First-principles data

We ran PBEsol on Si3N2O3 (Cmc21) and found that its computed minimum direct band gap is 3.188 eV.
When HfVN2 (P-3m1) is calculated with PET-OMat-S (machine-learned potential) (remark: without LO-TO splitting), the top zone-centre optical mode is 536 1/cm.
When BiAlO$_3$ (Cm, no. 8) is calculated with PBEsol, the E$_f$ is -2.07 eV atom⁻¹.
We ran PBEsol on PbZn3Te4 (P3m1) and found that its hole effective mass (harmonic mean over directions) is 0.352 m0.
When wurtzite CdTe (P6$_3$mc, no. 186) is calculated with Stillinger-Weber (force field), the G$_{VRH}$ is 19.94 GPa, the E$_{VRH}$ is 51.75 GPa, the c$_{11}$ is 70.56 GPa, the c$_{12}$ is 30.33 GPa, the c$_{13}$ is 26.96 GPa and the c$_{33}$ is 73.83 GPa. Experimentally, CdTe (F-43m) has a shear modulus of 14.2 GPa and a Young's modulus of 38.4 GPa.
We ran r2SCAN on Ta3VO10 (Pm) and found that its hole effective mass (harmonic mean over directions) is 2.949 m0.
We ran PBEsol on a two-dimensional (2D) nanosheet of WMoSe$_4$ and found that its mean NN distance is 2.518 Å, its vertical height h between the lowest and highest atoms is 3.337 Å, its a is 3.269 Å, its unit-cell edge length b is 5.663 Å and its average distance from the Se site to its 3 nearest neighbors is 2.519 Å.
When Cu3Au-type CrPt$_3$ is calculated with LDA, the total magnetic moment per atom is 0.64 Bohr magnetons per atom. As measured, it has a saturation moment per atom of 0.545 μB (Cu3Au type, 0 K, ordered state).
When SbGaS$_2$Te (Imm2, no. 44) (at a pressure of 2 GPa) is calculated with r2SCAN, the a is 7.057 Å, the unit-cell edge length b is 8.884 Å, the c-axis length is 9.049 Å, the D$_{calc}$ is 4.486 g/cm^3, the mean NN distance is 2.434 Å and the shortest Sb–neighbor distance in the first coordination shell is 2.518 Å.
When rocksalt ScN (Fm$\bar{3}$m, no. 225) is calculated with LDA, the average volume per atom is 10.9 Å³ per atom. Measurements on it find a volume of 10.94 Å³/atom (diffraction).
We ran r2SCAN on LiFeNb$_2$O$_6$ (Pmm2, no. 25) (at a pressure of 8 GPa) and found that its total magnetic moment per atom is 0.31 Bohr magnetons per atom.
When IrCo$_5$ (Cmmm, no. 65) (-1% uniaxial strain parallel to [100]) is calculated with PBEsol, the near-Fermi-level density of states (DOS, window half-width ≈ 0.2 eV) is 1.434 states/eV per atom, the spin polarization near the Fermi level is -28.55 %, the maximum site-projected spin moment is 1.523 μ_B, the E$_{strain}$ is 0.638 meV atom⁻¹ and the uniaxial stress σ (positive in tension) is -1.879 GPa.
When ScAlO$_3$ (P4/mbm, no. 127) is calculated with MACE-MPA-0 (machine-learned potential) (remark: without LO-TO splitting), the top zone-centre optical mode is 852 1/cm.
When Ti$_5$Al$_2$C$_3$ MAX phase (+1% biaxial (10$\bar{1}$0) strain at constant perpendicular cell length) is calculated with PBEsol, the mean NN distance is 2.251 Å, the shortest C–neighbor distance in the first coordination shell is 2.059 Å and the longest C–neighbour distance in the first coordination sphere is 2.190 Å.
We ran GW (G₀W₀@PBE) on Ge$_4$SSe$_3$ (Pm, no. 6) and found that its computed minimum direct band gap is 1.312 eV.
When LiOsO3 (R-3c) is calculated with PBE, the c$_{33}$ is 219.3 GPa and the c$_{44}$ is 110.3 GPa.